Computed values

With MACE-MPA-0 (machine-learned potential), we obtain for Zr₃Ga₄ (Immm, no. 71) a volume per atom of 18.8 Å³ per atom. Calculations on Al₂TaC₂ (Immm, no. 71) (4.5 GPa) with HISS yield a volume per atom of 11.5 Å³ per atom. Calculations on CoGaGe (P4/nmm, no. 129) ((001)-plane biaxial strain: +2.4%) with LDA yield a volume per atom of 14.1 Å³ per atom. With PET-OMat-S (machine-learned potential), we obtain for Ni12AlSi3 (P4/mmm) (+3% uniaxial strain along [001]) a volume per atom of 10.9 Å³ per atom. With r2SCAN, we obtain for Mn₃Fe₂Co₂ (Fmmm, no. 69) (uniaxially strained by +2.4% along [001]) a volume per atom of 12.9 Å³ per atom. Calculations on AgBGeS4 (I-4) with r2SCAN yield a volume per atom of 20.0 Å³ per atom. Calculations on Y2Co6Al3B (P-6m2) with HSE06 (remark: doubtful) yield a volume per atom of 14.8 Å³ per atom. Calculations on C₈H₁₈N₂O₄ (C2/m, no. 12) with r2SCAN+D3(BJ) yield a volume per atom of 8.0 Å³ per atom. Experiment gives it a volume of 8.38 Å³/atom (298 K, diffraction). Calculations on rubidium lead trichloride (R3̄, no. 148) ((112̄0)-plane biaxial strain: -0.8%) with PBEsol yield a volume per atom of 35.2 Å³ per atom. Calculations on Sb₂PBi (I4̄2d, no. 122) with PET-OMAD-S (machine-learned potential) yield a volume per atom of 25.7 Å³ per atom. Calculations on AgCuNiO₂ (Pnma, no. 62) with PBE+U yield a volume per atom of 12.8 Å³ per atom. With PBEsol, we obtain for YSc2AlN4 (C2/m) (+1% biaxial strain in the (010) plane) a volume per atom of 11.6 Å³ per atom. Calculations on CaSnTi₂O₆ (P4mm, no. 99) with r2SCAN+rVV10 yield a volume per atom of 12.3 Å³ per atom. With PBEsol, we obtain for SmNiSi (I4₁md, no. 109) a volume per atom of 18.6 Å³ per atom. Calculations on MoCd6 (Fm-3m) with r2SCAN yield a volume per atom of 21.4 Å³ per atom. With PET-OMat-S (machine-learned potential), we obtain for TiMo₄Ge₃ (I4/mmm, no. 139) a volume per atom of 15.4 Å³ per atom.